Simulation summary

We ran r2SCAN+D3(BJ)-ATM on InAl$_3$As$_4$ (Pmm2) (with the lattice vectors of InAl$_3$P$_4$) and found that its theoretical lowest direct band-gap energy E$_{dir}$ is 1.541 eV.
When Ca$_2$Ge$_2$Te$_3$Se (Pm) is calculated with r²SCAN, the m$_e$* is 0.24 m_0.
When Sc$_3$Rh$_2$ (P$\bar{3}$m1) is calculated with PET-OMat-S (machine-learned potential), the Voigt–Reuss–Hill shear modulus is 27.07 GPa, the modulus of elasticity (Hill average) is 74.61 GPa, the elastic modulus C$_{11}$ is 140.3 GPa, the elastic modulus C$_{12}$ is 83.19 GPa, the elastic modulus C$_{13}$ is 87.10 GPa and the elastic modulus C$_{33}$ is 125.0 GPa.
When IrO$_2$ (P4$_2$/mnm) (uniaxially strained by +2% along [100]) is calculated with r²SCAN (remark: without LO-TO splitting), the highest-frequency Γ mode without LO–TO splitting is 748 cm-1. Measurements on unstrained IrO2 (rutile, P42/mnm) find a highest zone-centre phonon of 752 cm⁻¹ (Raman scattering).
We ran HSE06 on Ta$_2$ZrCN$_2$ (P3m1) and found that its cell volume per atom is 11 Å^3/atom.
When beta-PtI$_2$ (P2$_1$/c) is calculated with r²SCAN (remark: doubtful: differences from other cells or methods may come from unequal k-meshes, smearings or other settings), the static dielectric constant κ is 8.
When YTi3Al8 (R3m) is calculated with SOGGA, the formation enthalpy is -0.3 eV atom⁻¹.
When CsAcS$_2$ (P6$_3$/mmc) is calculated with HSE06, the theoretical band-gap energy is 3.7 eV.
We ran DD-RSH-CAM on Ag$_2$ZnSiSe$_4$ (Pmn2$_1$) and found that its theoretical band-gap energy is 2.0 eV.
We ran GFN1-xTB (tight binding) on WMo$_2$S$_5$Se (P3m1) (remark: doubtful: it relaxed to a cell whose proportions differ from the given one's by over 8%) and found that its elastic modulus C$_{13}$ is 13.13 GPa, its elastic modulus C$_{33}$ is 81.26 GPa, its elastic modulus C$_{44}$ is 12.44 GPa and its polycrystalline Poisson's ratio ν (Hill average) is 0.259.
When Ag$_3$Cu (Pmm2) is calculated with PBEsol, the theoretical band-gap energy is 0.0 eV.
When NbWS4 (P2/m) is calculated with r2SCAN+D3(BJ), the cell volume per atom is 18 Å^3/atom.